When Ga6P5As (space group Cm) is calculated with GGA-PBEsol, the ρ_calc is 4.380 g/cc, the avg. NN distance rNN is 2.358 Å, the a is 6.701 Å, the unit cell dimension b is 11.61 Å, the lattice constant c is 6.701 Å and the conventional unit-cell parameter β is 109.5 °.

We ran GGA-PBEsol on Ba2TeSe (space group P4/nmm) (4 + 4 superlattice) and found that its ρ_calc is 5.135 g/cc, its avg. NN distance rNN is 3.312 Å, its a is 4.799 Å, its lattice constant c is 27.02 Å, its mean separation ⟨d⟩ between tellurium and its 6 closest neighbors is 3.425 Å and its mean separation ⟨d⟩ between selenium and its 6 closest neighbors is 3.352 Å.

We ran LDA on Ta6SnSb (space group F4_132) (periodic 2/2 multilayer) and found that its ρ_calc is 15.47 g/cc, its avg. NN distance rNN is 2.688 Å, its a is 10.44 Å, its mean separation ⟨d⟩ between tin and its 12 closest neighbors is 2.920 Å and its mean separation ⟨d⟩ between antimony and its 12 closest neighbors is 2.917 Å.

When Ta2W2GeSi7 (space group Pm) (periodic 2/2 multilayer) is calculated with r²SCAN, the ρ_calc is 9.762 g/cc, the avg. NN distance rNN is 2.629 Å, the a is 8.001 Å, the unit cell dimension b is 4.613 Å, the lattice constant c is 9.206 Å and the conventional unit-cell parameter β is 90.01 °.

We ran GGA-PBEsol on ZrO2 (space group Pca21) and found that its ρ_calc is 6.070 g/cc, its avg. NN distance rNN is 2.068 Å, its a is 5.258 Å, its unit cell dimension b is 5.054 Å, its lattice constant c is 5.074 Å and its mean separation ⟨d⟩ between zirconium and its 7 closest neighbors is 2.156 Å. In the lab, it shows a = 5.26, b = 5.068, c = 5.077 Å (diffraction, on the paper's own axes). In the lab, ZrO2 (phase not stated) shows a density of 5.82 g/cm³ (300 K).

When Hf2SiGeO8 (space group Cmmm) (periodic 1/1 multilayer) is calculated with GGA-PBEsol, the ρ_calc is 7.718 g/cc, the avg. NN distance rNN is 1.871 Å, the a is 6.414 Å, the unit cell dimension b is 6.555 Å, the lattice constant c is 5.994 Å and the mean separation ⟨d⟩ between silicon and its 6 closest neighbors is 1.835 Å.

When PbP (space group P-3m1) is calculated with GGA-PBE, the ρ_calc is 6.532 g/cc, the avg. NN distance rNN is 2.472 Å, the a is 4.291 Å, the lattice constant c is 7.593 Å and the mean separation ⟨d⟩ between lead and its 3 closest neighbors is 2.777 Å.

When ScInO3 (space group P-3m1) (periodic 2/2 multilayer) is calculated with GGA-PBEsol, the ρ_calc is 5.929 g/cc, the avg. NN distance rNN is 2.125 Å, the a is 3.376 Å, the lattice constant c is 11.79 Å, the mean separation ⟨d⟩ between scandium and its 7 closest neighbors is 2.232 Å and the mean separation ⟨d⟩ between indium and its 7 closest neighbors is 2.284 Å.